{"compound": "MnFePdNi5", "space_group": "P4/mmm", "method": "GGA-PBEsol", "average volume per atom [Å^3/atom]": 11.3}
{"compound": "Nb1 O6 Sr2 Ti1", "space_group": "No. 123", "system": "+3% (001) biaxial strain", "method": "GGA-PBEsol", "out-of-plane strain ε_⊥ for the (001) orientation [%]": -1.417}
{"compound": "B5 N8 Sc3", "space_group": "No. 156", "system": "with the lattice vectors of Al3B5N8", "method": "LDA", "DOS near E_F (about ±0.4 eV) [states/eV per atom]": 0.269}
{"compound": "TiNb2N3", "space_group": "Immm", "system": "-2% uniaxial strain along [001]", "method": "GGA-PBE", "longest Nb bond length in the first coordination shell [Å]": 2.208, "mean transverse normal strain [%]": 0.662}
{"compound": "As4 Si3", "space_group": "No. 215", "system": "with the lattice vectors of Ge3As4", "method": "HSE", "theoretical E_gap [eV]": 0.99}
{"compound": "ordered AlP0.2As0.8", "space_group": "No. 82", "system": "-3% (001) biaxial strain", "method": "GGA-PBE", "remark": "without LO-TO splitting", "ω_max(Γ) [cm^-1]": 418}
{"compound": "Au2 In1 Pd1 Sn4", "space_group": "No. 10", "method": "r²SCAN", "theoretical E_gap [eV]": 0.00}
{"compound": "Hg1 S2 Sn1", "space_group": "No. 160", "method": "rev-vdW-DF2", "average volume per atom [Å^3/atom]": 28.0}
{"compound": "As1 Si1 Zr2", "space_group": "No. 31", "method": "LDA", "average volume per atom [Å^3/atom]": 17.5}
{"compound": "Co3 Fe2 Ni3", "space_group": "No. 47", "method": "GGA-PBEsol", "density of states at the Fermi energy [states/eV per atom]": 0.853, "spin polarization ratio near the Fermi energy [%]": -60.55, "maximum site-projected spin moment [μ_B]": 2.700}
{"compound": "Cl2 S4 Sc2 Ti1", "space_group": "No. 139", "method": "LDA", "average volume per atom [Å^3/atom]": 26.6}
{"compound": "B2 ruthenium monoaluminide", "space_group": "No. 221", "system": "-2.4% (001) biaxial strain", "method": "r²SCAN", "average volume per atom [Å^3/atom]": 13.0, "measured": "unstrained RuAl (Pm-3m): volume 13.39 Å³/atom (diffraction)"}
{"compound": "ordered Sn0.5Si0.5C2", "space_group": "No. 156", "method": "GGA-PBE", "formation energy from the elements [eV atom⁻¹]": 0.91}
{"compound": "ordered KSn0.5Ge0.5Cl3", "space_group": "No. 6", "system": "+1.5% biaxial strain in (100), no Poisson relaxation", "method": "LAK", "E(ε) − E(0) [meV atom⁻¹]": 0.890, "half-trace of the in-plane stress tensor (compression negative) [GPa]": 0.421}
{"compound": "La1 O8 Sc1 Ta2", "space_group": "No. 8", "method": "MACE-MPA-0 (machine-learned potential)", "remark": "without LO-TO splitting", "ω_max(Γ) [cm^-1]": 876}
{"compound": "As7 Gd2 Ru12", "space_group": "No. 147", "method": "PBE+U", "maximum site-projected spin moment [μ_B]": 6.900}
{"compound": "HfTiNb2N4", "space_group": "P2/m", "system": "+1% uniaxial strain along [001]", "method": "rev-vdW-DF2", "DOS near E_F (about ±0.2 eV) [states/eV per atom]": 0.399, "E(ε) − E(0) [meV atom⁻¹]": 1.180, "uniaxial stress σ (positive in tension) [GPa]": 3.508}
{"compound": "Al1 C2 Cu1 O6", "space_group": "No. 148", "method": "MACE-MPA-0 (machine-learned potential)", "formation energy from the elements [eV atom⁻¹]": -1.67}
{"compound": "ordered In0.5Al0.5P0.5As0.5", "space_group": "No. 156", "system": "+1% (0001) biaxial strain", "method": "RPBE", "remark": "without LO-TO splitting", "ω_max(Γ) [cm^-1]": 388}
{"compound": "Au1 Ga3 In2 Sb6", "space_group": "No. 156", "method": "r2SCAN+D3(BJ)", "DOS near E_F (about ±0.4 eV) [states/eV per atom]": 0.261}
{"compound": "chalcopyrite AgGaSe2", "space_group": "I-42d", "method": "GGA-PBEsol", "average volume per atom [Å^3/atom]": 24.3, "measured": "volume 24.26 Å³/atom (diffraction)"}
{"compound": "wurtzite Si0.5Ge0.5", "system": "+3.6% (0001) biaxial strain", "method": "HSE", "theoretical E_gap [eV]": 0.44, "measured": "Si0.5Ge0.5 (alloy, amorphous): optical gap 1.45 eV (film, hydrogenated a-Si,Ge:H, about 50 at.% Ge, glow discharge, Tauc plot)"}
{"compound": "B2 Ba1 Mn1 O6", "space_group": "No. 167", "method": "PBE+U", "average volume per atom [Å^3/atom]": 12.2}
{"compound": "PbTiN2", "space_group": "P-6m2", "method": "SevenNet-l3i5 (machine-learned potential)", "average volume per atom [Å^3/atom]": 14.7}